DFT results

| Crystal | Space group | System | Method | Result | experimental value |
|---|---|---|---|---|---|
| orthorhombic ScNi4Al | Cmmm | - | DFT-r2SCAN | unit-cell edge length a 4.803 Å; lattice constant b 8.165 Å; unit-cell parameter c 3.977 Å; calculated density 6.532 g/cm3; average nearest-neighbor distance 2.437 Å; average distance between Al and its 8 nearest neighbours 2.397 Å | - |
| tetragonal TiSiC2 | P-4m2 | - | DFT-r2SCAN | unit-cell edge length a 3.190 Å; unit-cell parameter c 4.619 Å; calculated density 3.532 g/cm3; average nearest-neighbor distance 1.942 Å; smallest first-neighbour distance of titanium 2.029 Å; longest Ti–X distance (X = first-shell neighbor) 2.029 Å | - |
| PdInSn | F-43m | - | DFT-r2SCAN | unit-cell edge length a 6.427 Å; calculated density 8.504 g/cm3; average nearest-neighbor distance 2.783 Å; average distance between In and its 4 nearest neighbours 2.783 Å | - |
| tetragonal Ta5W | P4/mmm | - | DFT-r2SCAN | unit-cell edge length a 3.271 Å; unit-cell parameter c 9.889 Å; calculated density 17.08 g/cm3; average nearest-neighbor distance 2.820 Å | - |
| GaAl2PAs2 | I-4m2 | +3.6% biaxial strain in the (001) plane | DFT-PBEsol | unit-cell edge length a 4.108 Å; unit-cell parameter c 16.14 Å; calculated density 3.712 g/cm3; average nearest-neighbor distance 2.446 Å; smallest first-neighbour distance of arsenic 2.471 Å; longest As–X distance (X = first-shell neighbor) 2.478 Å | - |
| monoclinic ScGa2 | P21/m | - | DFT-r2SCAN | unit-cell edge length a 4.215 Å; lattice constant b 3.724 Å; unit-cell parameter c 7.313 Å; calculated density 5.572 g/cm3; average nearest-neighbor distance 2.772 Å; average distance between Ga and its 8 nearest neighbours 2.862 Å | - |
| hexagonal YPdP | P63/mmc | +1% biaxial strain parallel to (0001) | DFT-r2SCAN | unit-cell edge length a 4.188 Å; unit-cell parameter c 7.492 Å; calculated density 6.605 g/cm3; average nearest-neighbor distance 2.631 Å; smallest first-neighbour distance of palladium 2.418 Å; longest Pd–X distance (X = first-shell neighbor) 2.418 Å | - |
| tetragonal CaPb2SnTe4 | P4/mmm | +2.4% biaxial strain parallel to (001) | DFT-r2SCAN | unit-cell edge length a 4.675 Å; unit-cell parameter c 12.96 Å; calculated density 6.355 g/cm3; average nearest-neighbor distance 3.237 Å; smallest first-neighbour distance of calcium 3.234 Å; longest Ca–X distance (X = first-shell neighbor) 3.306 Å | - |
| InPbTe | C2/m | - | r²SCAN+rVV10 | unit-cell edge length a 7.846 Å; lattice constant b 4.502 Å; unit-cell parameter c 13.03 Å; calculated density 6.626 g/cm3; average nearest-neighbor distance 2.878 Å; average distance between Pb and its 4 nearest neighbours 2.886 Å | - |
| tetragonal Sc2TiN3 | I4/mmm | - | DFT-r2SCAN | unit-cell edge length a 3.117 Å; unit-cell parameter c 13.17 Å; calculated density 4.668 g/cm3; average nearest-neighbor distance 2.146 Å | - |
| rhombohedral ScAuO2 | R-3m | - | DFT-r2SCAN | unit-cell edge length a 3.246 Å; unit-cell parameter c 18.29 Å; calculated density 8.180 g/cm3; average nearest-neighbor distance 2.066 Å; smallest first-neighbour distance of gold 2.046 Å; longest Au–X distance (X = first-shell neighbor) 2.046 Å | - |
| orthorhombic SrLaAuSTe2 | Cmcm | +0.8% biaxial strain parallel to (001) | DFT-r2SCAN | unit-cell edge length a 4.450 Å; lattice constant b 14.78 Å; unit-cell parameter c 10.86 Å; calculated density 6.609 g/cm3; average nearest-neighbor distance 2.816 Å; smallest first-neighbour distance of gold 2.660 Å | - |
| B19 TiPd | Pmma | +2.4% biaxial strain parallel to (100) | DFT-r2SCAN | unit-cell edge length a 4.457 Å; lattice constant b 2.845 Å; unit-cell parameter c 4.992 Å; calculated density 8.095 g/cm3; average nearest-neighbor distance 2.699 Å; smallest first-neighbour distance of palladium 2.699 Å | TiPd (Pmma): a = 4.55 Å (powder, X-ray diffraction, on the paper's own axes) |
| tetragonal SiBr4 | I-42m | - | HSE06+D3 | unit-cell edge length a 5.936 Å; unit-cell parameter c 10.68 Å; calculated density 3.068 g/cm3; average nearest-neighbor distance 2.190 Å; smallest first-neighbour distance of bromine 2.190 Å; longest Br–X distance (X = first-shell neighbor) 2.190 Å | SiBr4 (phase not stated): density = 3.292 g/cm³ (202 K) |
| tetragonal TiSiO4 | I-4 | +1% biaxial strain parallel to (001) | DFT-PBEsol | unit-cell edge length a 5.647 Å; unit-cell parameter c 7.789 Å; calculated density 1.871 g/cm3; average nearest-neighbor distance 1.658 Å; smallest first-neighbour distance of oxygen 1.629 Å; longest O–X distance (X = first-shell neighbor) 1.801 Å | - |
| triclinic PdPtSn2S8 | P-1 | +3.6% biaxial strain parallel to (100) | r²SCAN+D3(BJ) | unit-cell edge length a 5.809 Å; lattice constant b 7.431 Å; unit-cell parameter c 7.432 Å; calculated density 5.111 g/cm3; average nearest-neighbor distance 2.445 Å; smallest first-neighbour distance of sulfur 2.404 Å | - |
| hexagonal Ca2PtAuP2 | P-6m2 | - | DFT-r2SCAN | unit-cell edge length a 4.130 Å; unit-cell parameter c 8.285 Å; calculated density 7.247 g/cm3; average nearest-neighbor distance 2.628 Å; smallest first-neighbour distance of platinum 2.385 Å; longest Pt–X distance (X = first-shell neighbor) 2.385 Å | - |
| rhombohedral Al4PAs3 | R3m | +2% biaxial strain parallel to (0001) | DFT-r2SCAN | unit-cell edge length a 4.057 Å; unit-cell parameter c 38.60 Å; calculated density 3.292 g/cm3; average nearest-neighbor distance 2.436 Å; smallest first-neighbour distance of arsenic 2.458 Å; longest As–X distance (X = first-shell neighbor) 2.476 Å | - |
| Ca2Ta2O7 | Fd-3m | at 2.5 GPa | DFT-r2SCAN | unit-cell edge length a 10.38 Å; calculated density 6.580 g/cm3; average nearest-neighbor distance 2.044 Å; smallest first-neighbour distance of calcium 2.247 Å; longest Ca–X distance (X = first-shell neighbor) 2.247 Å; relative change in volume ΔV/V0 -1.476 % | Ca2Ta2O7 (pyrochlore, Fd-3m) at ambient pressure: a = 10.42 Å |
| TiPtHg | P4/nmm | - | DFT-r2SCAN | unit-cell edge length a 3.356 Å; unit-cell parameter c 9.475 Å; calculated density 13.81 g/cm3; average nearest-neighbor distance 2.741 Å; smallest first-neighbour distance of platinum 2.625 Å; longest Pt–X distance (X = first-shell neighbor) 2.972 Å | - |
| wurtzite AlAs | P63mc | - | DFT-r2SCAN | unit-cell edge length a 4.004 Å; unit-cell parameter c 6.587 Å; calculated density 3.700 g/cm3; average nearest-neighbor distance 2.456 Å; smallest first-neighbour distance of arsenic 2.456 Å; longest As–X distance (X = first-shell neighbor) 2.466 Å | AlAs (zincblende, F-43m): density = 3.7 g/cm³ (298 K) |
| BaCrF6 | R-3m | at 4 GPa | DFT-r2SCAN | unit-cell edge length a 7.219 Å; unit-cell parameter c 6.969 Å; calculated density 4.804 g/cm3; average nearest-neighbor distance 1.928 Å; smallest first-neighbour distance of fluorine 1.817 Å; longest F–X distance (X = first-shell neighbor) 1.817 Å | BaCrF6 (R-3m) at ambient pressure: a = 7.328, c = 7.137 Å |
| rhombohedral As4Se3 | R-3m | 3 GPa | r²SCAN+D3(BJ) | unit-cell edge length a 3.731 Å; unit-cell parameter c 37.00 Å; calculated density 5.994 g/cm3; average nearest-neighbor distance 2.595 Å; smallest first-neighbour distance of selenium 2.596 Å; longest Se–X distance (X = first-shell neighbor) 2.754 Å | - |
| rhombohedral Ba2SrV2O8 | R-3m | - | DFT-HSE06 | unit-cell edge length a 5.761 Å; unit-cell parameter c 20.96 Å; calculated density 4.898 g/cm3; average nearest-neighbor distance 1.895 Å | - |